Computed values

| Crystal | Space group | Case | Theory | Remark | Calculated smallest direct gap [eV] | experiment |
|---|---|---|---|---|---|---|
| Zn2NCl | #156 | +1% equibiaxial strain in (0001) | HSE | - | 1.140 | unstrained Zn2NCl (Pna21): band gap = 3.21 eV |
| ordered PbS0.5Te0.5 | #129 | - | r²SCAN | - | 0.555 | - |
| AlTaO4 | #12 | uniaxial strain ∥ [010]: +1.5% | GGA-PBE | - | 4.325 | - |
| KMgSb | #129 | - | GW (G₀W₀@PBE) | - | 1.834 | - |
| ordered Cd0.5Zn0.5S | #156 | - | HSE06@PBE | - | 2.392 | - |
| Li4AgCuSb2 | #160 | - | HSE | - | 1.158 | - |
| Ga2AlP3 | #156 | +1.2% equibiaxial strain in (0001) | PBE0@PBE | - | 2.990 | - |
| trigonal Se | #152 | - | r²SCAN | - | 1.522 | smallest direct gap = 1.95 eV (at an unstated temperature) |
| ordered Hg0.5Zn0.5S0.875Se0.125 | #156 | uniaxial strain ∥ [0001]: -3% | GGA-PBE | - | 0.256 | - |
| NaLaTi2O6 | #123 | +2% equibiaxial strain in (110) | r²SCAN | - | 2.491 | - |
| InGaP2 | R3m | on the lattice of InGaAs2 | HSE | - | 0.641 | unstrained Ga0.5In0.5P (CuPt-ordered, R3m): band gap = 1.85 eV (298 K, ordered alloy, smallest gap observed) |
| ε-FeSi | #198 | at 2 gigapascals | HSE | doubtful: the step to a band edge, which was taken from another method's bands, may not hold here | 1.420 | FeSi (cubic FeSi (B20), P213) at ambient pressure: smallest direct gap = 0.07 eV (single crystal, 7 K, spectroscopic ellipsometry) |